Calculated properties

We ran PBEsol on LiSbZr2Se6 [Pmm2, #25] (2 GPa) and found that its computed smallest direct gap is 0.711 eV.
When SnGeSi2O8 [P3] (at 8 GPa) is calculated with HSE06@PBE, the computed smallest direct gap is 4.907 eV.
When Sn3N4 (tin(IV) nitride) [I-43d, #220] is calculated with r2SCAN, the computed smallest direct gap is 0.553 eV. Experiment gives Sn3N4 (γ, spinel, Fd-3m) a band gap of 1.55 eV.
When PtZrS4 [P2/m, #10] is calculated with GW (G0W0 from LDA) (remark: doubtful: the step to a band edge, which was taken from another method's bands, may not hold here), the computed smallest direct gap is 1.242 eV.
We ran HSE06@PBE on W2MoO9 [Cmmm] (+1.2% biaxial strain in the (001) plane) and found that its computed smallest direct gap is 2.460 eV.
When ordered Zn0.5Cd0.5Ga2O4 [F-43m, #216] ((001) biaxial strain, ε = -4.5%) is calculated with PBE+D3(BJ), the computed smallest direct gap is 2.191 eV.
We ran r2SCAN on Pb2SSe [R3m] and found that its computed smallest direct gap is 1.715 eV. Experimentally, PbS0.5Se0.5 (alloy, Fm-3m) has a band gap of 0.33 eV (300 K).
We ran r2SCANh on AgScSTe [Pmm2, #25] and found that its computed smallest direct gap is 0.932 eV.
We ran PBE on KLiTaNbO6 [R3] and found that its computed smallest direct gap is 2.694 eV.
When ordered W0.5Mo0.5SSe [P3m1, #156] is calculated with LDA (VWN), the computed smallest direct gap is 1.453 eV. Experiment gives W0.5Mo0.5SSe (alloy, P63/mmc) an optical gap of 1.74 eV (nanostructure, UV-Vis absorbance).
When a 2D slab of ZrNCl (zirconium nitride chloride) (-2.4% equibiaxial in-plane strain) is calculated with HSE06@PBE, the computed smallest direct gap is 3.403 eV.
When MgHgIn4S8 [F-43m] (+1.5% biaxial strain in the (110) plane) is calculated with r2SCAN, the computed smallest direct gap is 1.368 eV.
When Zr3SiO8 [P2/m, #10] (at the lattice parameters of Sn3SiO8) is calculated with PBE0@PBE, the computed smallest direct gap is 5.510 eV.
When Ge2N2O [Imm2, #44] (-1.5% uniaxial deformation along [010]) is calculated with GLLB-SC, the computed smallest direct gap is 4.651 eV.
When a sheet of Ge4Te3S is calculated with PBE0@PBE, the computed smallest direct gap is 2.028 eV.
When ordered Ti0.5Zr0.5O2 [P-4m2, #115] is calculated with PBEsol, the computed smallest direct gap is 2.483 eV. As measured, Ti0.5Zr0.5O2 (alloy, Pbcn) has a band gap of 3.65 eV (diffuse reflectance at room temperature).
We ran HSE06@PBE on BeBr2 (beryllium bromide) [Ibam, #72] and found that its computed smallest direct gap is 6.641 eV.
When ordered AlP0.6As0.4 [I-4m2, #119] ((110) biaxial strain, ε = -2.25%) is calculated with rSCAN, the computed smallest direct gap is 1.710 eV.
We ran PBEsol on a 2D slab of Sc2Se2Te and found that its computed smallest direct gap is 1.323 eV.
We ran HSEsol on InScO3 [R3c, #161] ((10-10) plane strained biaxially by +1%, remaining dimensions unchanged) and found that its computed smallest direct gap is 4.204 eV.
We ran PBE on gamma-tellurium dioxide ((100) biaxial strain, ε = +2%) and found that its computed smallest direct gap is 3.123 eV. When unstrained TeO2 (alpha-TeO2 (paratellurite), P41212) is measured, the smallest direct gap is 3.79 eV (powder, diffuse reflectance spectroscopy).
When SnPbO2 [P4mm, #99] is calculated with rev-vdW-DF2, the computed smallest direct gap is 1.890 eV.
We ran PBE0@PBE on ZnMg2O3 [P-3m1, #164] ((0001) biaxial strain, ε = +2.4%) and found that its computed smallest direct gap is 5.381 eV.
We ran HSE06@PBE on a 2D slab of Sb2Se3 (antimony(III) selenide) and found that its computed smallest direct gap is 1.258 eV.
When AlScYN3 [P3m1, #156] ((0001) plane strained biaxially by +1.5%, remaining dimensions unchanged) is calculated with WC, the computed smallest direct gap is 1.478 eV.
We ran HSE06 on zincblende zirconium monocarbide [F-43m, #216] and found that its computed smallest direct gap is 1.207 eV.
We ran HSE06@PBE on SnHf3O8 [Pmm2, #25] and found that its computed smallest direct gap is 4.512 eV.
When ordered Sn0.5Si0.5O2 [Pc, #7] (+1% uniaxial deformation along [010]) is calculated with PBEsol, the computed smallest direct gap is 3.292 eV.
We ran r2SCAN+D3(BJ) on ZnSnCd2O4 [Pm, #6] ((001) plane strained biaxially by +2.4%, remaining dimensions unchanged) (remark: doubtful: the gap is so narrow that the bands may be crossed or inverted) and found that its computed smallest direct gap is 1.089 eV.
When brannerite-type cadmium metavanadate [C2/m, #12] is calculated with AM05, the computed smallest direct gap is 2.231 eV.
We ran HSE06@PBE on LiAuF6 (lithium hexafluoroaurate) [R-3, #148] and found that its computed smallest direct gap is 4.393 eV.
We ran PBEsol0 on PbCsBr2Cl [P4/mmm, #123] ((100) biaxial strain, ε = +0.8%) and found that its computed smallest direct gap is 3.220 eV. In the lab, unstrained PbCsBr2Cl (alloy, Pnma) shows a band gap of 2.59 eV.